WTe2 (space group No. 31) | PBE+U | magnetic moment 0.0 Bohr magnetons per atom
Tl6SeI4 (space group No. 128) | HSE06 | cell length a 9.486 Å | lattice constant c 9.988 Å [measured: a = 9.18, c = 9.68 Å]
SmScO3 (space group Pnma) | revPBE | rigidity modulus μ of the isotropic aggregate 78.1 GPa | orientation-averaged Young's modulus 200 GPa | isotropic Poisson ratio ν 0.280 | single-crystal elastic constant C11 280 GPa | single-crystal elastic constant C12 104 GPa | single-crystal elastic constant C13 109 GPa
IrS2 (space group No. 62) | vdW-DF3-opt2 | cell length a 19.905 Å | b-axis lattice constant 3.590 Å | lattice constant c 5.649 Å [measured: a = 19.791, b = 3.567, c = 5.624 Å (diffraction, on the paper's own axes)]